{"formula": "Pd10Au2In3Bi", "sg": "Pmmm", "xc": "r2SCAN", "calculated band-gap energy [eV]": 0.00}
{"formula": "InPO", "sg": "C2/m", "xc": "HSE06+D3(BJ)", "conduction-band effective mass [m_e]": 0.26}
{"formula": "Na2MoOCl5", "sg": "I4mm", "xc": "HSE06", "density [g/cc]": 2.107, "average nearest-neighbor distance ⟨dNN⟩ [Å]": 2.341, "lattice parameter a [Å]": 7.061, "unit-cell edge length c [Å]": 10.60, "average of the 12 shortest interatomic distances from the Na site [Å]": 3.663}
{"formula": "BaAl2HfO6", "sg": "P4/mmm", "xc": "WC", "calculated band-gap energy [eV]": 2.06}
{"formula": "CrV2WN4", "sg": "P-6m2", "case": "+1.5% uniaxial deformation along [0001]", "xc": "PBEsol", "cell volume per atom [A^3/atom]": 8.8}
{"formula": "W2TiS6", "sg": "P-6m2", "xc": "optB88-vdW", "remark": "doubtful: it includes the strain energy of another functional's geometry", "formation energy from the elements [eV/atom]": -1.12}
{"formula": "PbSiAs2", "sg": "I-42d", "xc": "LAK", "cell volume per atom [A^3/atom]": 27.1}
{"formula": "Ga2Al4P3Sb3", "sg": "P-4m2", "xc": "N12-SX", "calculated smallest direct gap [eV]": 1.239}
{"formula": "PbSnS2", "sg": "Amm2", "case": "under biaxial strain of +2% in the (001) plane", "xc": "HISS", "remark": "doubtful: the k-points may have missed a band edge, or a crossing of bands", "calculated smallest direct gap [eV]": 1.966}
{"formula": "ZnBi2", "sg": "P-3m1", "case": "shear strain of +5.4% between the [1-100] and [0001] directions", "xc": "HSE06", "remark": "doubtful: the cells may differ in a second way, such as a distortion that only some of them made, so their differences needn't come from the stated change", "average DOS within approximately ±0.2 eV of the Fermi level [states/eV per atom]": 0.308}
{"formula": "BaCaGeS4", "sg": "P21/m", "case": "-3% uniaxial deformation along [100]", "xc": "PBEsol", "direction-averaged hole mass mh (harmonic mean) [m_e]": 0.635, "energy difference ΔE with respect to the unstrained lattice [meV atom⁻¹]": 3.745, "uniaxial tensile stress (negative in compression) [GPa]": -1.485}
{"formula": "LaAu2Cd2", "sg": "I4/mmm", "xc": "r2SCAN", "cell volume per atom [A^3/atom]": 23.5}
{"formula": "C10H8BrN3O2", "sg": "P21/m", "case": "under biaxial strain of -2% in the (001) plane", "xc": "rVV10", "cell volume per atom [A^3/atom]": 10.2, "experimental value": "unstrained C10H8BrN3O2 (P21/m): volume = 11.20 Å³/atom (250 K, diffraction)"}
{"formula": "Ca2CdO3", "sg": "C2/m", "xc": "HSE06+BSE", "index of refraction at 589 nm (excitons included)": 2.090}
{"formula": "Sr2CuN2O8", "sg": "C2/m", "xc": "HSE06", "formation energy from the elements [eV/atom]": -1.19}
{"formula": "AgInSn5", "sg": "P4/mmm", "xc": "PBEsol", "lowest optical phonon frequency at Γ (imaginary shown as negative) [cm^-1]": 27.03}
{"formula": "Pb4Ge3Sn", "sg": "Cmm2", "case": "under biaxial strain of +3% in the (100) plane", "xc": "PBEsol", "average DOS within approximately ±0.2 eV of the Fermi level [states/eV per atom]": 0.337, "average of the two in-plane principal stresses (tension taken as positive) [GPa]": 0.965}
{"formula": "Y4AlBi5", "sg": "I4/m", "xc": "PET-OMAD-S (machine-learned potential)", "isotropic shear modulus μ (Hill approximation) [GPa]": 26.19, "VRH Young's modulus [GPa]": 67.74, "elastic tensor component C11 [GPa]": 108.8, "elastic tensor component C12 [GPa]": 30.25, "elastic tensor component C13 [GPa]": 18.75, "elastic tensor component C33 [GPa]": 139.1}
{"formula": "HgBrI", "sg": "Cmc21", "case": "under 1 GPa pressure", "xc": "r²SCAN+D3(BJ)", "median energy of optical transitions [eV]": 5.738}
{"formula": "BaGa2Se2Te2", "sg": "Cccm", "xc": "PBEsol", "bulk modulus [GPa]": 27}
{"formula": "MoTiCSi", "sg": "R3m", "case": "under 3 GPa pressure", "xc": "vdW-DF", "average DOS within approximately ±0.2 eV of the Fermi level [states/eV per atom]": 0.781, "average vF [10⁵ m/s]": 3.357}
{"formula": "Ca2LaBiO6", "sg": "C2/m", "xc": "r2SCAN", "cell volume per atom [A^3/atom]": 15.2}
{"formula": "LaNa3Se3", "sg": "R-3", "xc": "HSE06", "calculated band-gap energy [eV]": 3.53}
{"formula": "Cs2KHS2O8", "sg": "C2/m", "xc": "MACE-MPA-0 (machine-learned potential)", "isotropic shear modulus μ (Hill approximation) [GPa]": 8.49, "VRH Young's modulus [GPa]": 22.26, "Voigt-Reuss-Hill Poisson ratio ν_VRH": 0.311, "longitudinal acoustic velocity (polycrystalline average) [km s⁻¹]": 3.077, "transverse acoustic velocity vT in polycrystalline form [km s⁻¹]": 1.610, "Debye temperature derived from elastic moduli [K]": 204.5}